formula	space group	system	theory	theoretical minimum direct energy gap [eV]	measured
7M-calcium pyrotantalate	-	-	RPBE	3.38	-
rock-salt NaCl	Fm-3m	on the r2SCAN structure	an optimally tuned hybrid	9.06	band gap 8.7 eV (single crystal, direct)
trirutile-type nickel tantalate	-	-	optB88-vdW	1.50	-
zinc-blende BP	F-43m	on the r2SCAN structure	QSGW with the vertex	4.61	BP (F-43m): smallest direct gap 4.25 eV (film, photo- and electroreflectance)
CaAlSiN₃ (calcium aluminum silicon nitride)	Cc, #9	using the r²SCAN-relaxed structure	an optimally tuned hybrid	5.43	CaAlSiN3 (orthorhombic, Cmc21): band gap 4.91 eV
AgIO₃ (silver(I) iodate)	Pca2₁, #29	-	HSE06+D3	4.06	band gap 3.4 eV (approximate value)
cubic dilithium sulfide	-	-	B3LYP	5.82	-
NaCrSi2O6	C2/c	-	vdW-DF-cx	2.10	-